Ba3Sr3Ta2O11 (space group P1) | DFT-HSE06 | magnetization M: 0.00 μ_B/atom
CsGaSe2-mC16 | G0W0 from r²SCAN, before the exciton | calculated G0W0 band gap without excitonic effects: 4.35 eV
Rb2NaMnBr6 (space group I4/m) | r²SCAN+U | mass per unit volume: 3.81 g/cm3 | formation energy with respect to competing phases: 40 meV/atom
beta-Mg3As2 | diffusion Monte Carlo on cohesion (with LDA's fixed nodes, against r²SCAN) | DMC correction to the cohesive energy: -0.11 eV atom⁻¹
ZnBe2Pt2S5 (space group I-4m2) | HSEsol | V/N: 16.7 Å3/atom
RbOsCl6 (space group C2/c) | r²SCAN+rVV10 | formation energy per atom: -1.17 eV atom⁻¹
Rb2CdP2O7 (space group P21/c) | r²SCAN+rVV10 | calculated VBM–CBM gap: 4.20 eV
P4N4Br8 (space group I-4) | r²SCAN+rVV10 | V/N: 25.3 Å3/atom [measured: P4N4Br8 (Pnma): volume = 26.63 Å³/atom (diffraction)]
AgScSeS (space group R3m) | DFT-HSE06 | formation energy per atom: -1.37 eV atom⁻¹
Ho3AlS6 (space group R3) | DFT-r2SCAN (remark: 4f moments left out) | magnetization M: 0.00 μ_B/atom
MgI2 (space group I-42d) | HSE06+D3 | calculated E_g^dir: 4.69 eV | mass per unit volume: 4.03 g/cm3 [measured: MgI2 (P-3m1): density = 4.4 g/cm³]
Y3Mg2Al9 (space group Immm) | DFT-PBE | formation energy per atom: -0.32 eV atom⁻¹
CsFeF4 (space group P4/mmm) | r²SCAN+U | V/N: 17.0 Å3/atom
Li2CoTcO4 (space group P-1) | r²SCAN+U | formation energy per atom: -1.85 eV atom⁻¹
K3NbO2(O2)2 (space group P-42m) | DFT-r2SCAN | magnetization M: 0.00 μ_B/atom
PtSi2O6 (space group P42/mnm) | DFT-HSE06 | calculated VBM–CBM gap: 3.74 eV
RaMn2As2 (space group I4/mmm) | r²SCAN+rVV10 | mass per unit volume: 6.75 g/cm3 | formation energy with respect to competing phases: -195 meV/atom | energy of cohesion: 3.90 eV atom⁻¹
CsPtPb4 (space group I4/mcm) | DFT-r2SCAN | magnetization M: 0.00 μ_B/atom
LiCuO (space group I4/mmm) | DFT-HSE06 | calculated E_g^dir: 2.99 eV
Rb3AcV2O8 (space group P-3m1) | DFT-r2SCAN | formation energy per atom: -2.75 eV atom⁻¹
Fe3Cr7O16 (space group P1) | r²SCAN+U | calculated E_g^dir: 0.20 eV
CaGa2Al2As4 (space group P-3m1) | DFT-PBE | magnetization M: 0.00 μ_B/atom
LiNbO3-type LiOsO3 | DFT-HSE06 | max. atomic moment: 1.23 Bohr magnetons | magnetization: 0.00 T
Zn2TiGeN4 (space group I-4) | DFT-r2SCAN | mass per unit volume: 5.47 g/cm3 | formation energy with respect to competing phases: 26 meV/atom | energy of cohesion: 4.51 eV atom⁻¹
rock-salt CrN (space group Fm-3m), no spin | DFT-PBE | formation energy per atom: -0.21 eV atom⁻¹ [measured: CrN (Fm-3m): formation enthalpy = -29.8 kcal/mol (298 K)]
TaAuZn (space group P63/mmc) | DFT-r2SCAN | calculated VBM–CBM gap: 0.00 eV
CaI2O8 (space group P-1) | DFT-HSE06 | calculated VBM–CBM gap: 3.05 eV
InAlN2 (space group I-42d) | DFT-r2SCAN | mass per unit volume: 5.54 g/cm3 | formation energy with respect to competing phases: 35 meV/atom | energy of cohesion: 4.72 eV atom⁻¹
Li2CoInO4 (space group P4122) | r²SCAN+U | mass per unit volume: 5.69 g/cm3
NbBr2Cl2 (space group Cm) | r²SCAN+D4 | formation energy with respect to competing phases: 16 meV/atom
Na2CuCl2F2 (space group I4/mmm) | r²SCAN+rVV10 (remark: the magnetic order is undecided) | magnetization M: 0.14 μ_B/atom
NaLu2O2N (space group P-3m1) | DFT-r2SCAN | magnetization M: 0.00 μ_B/atom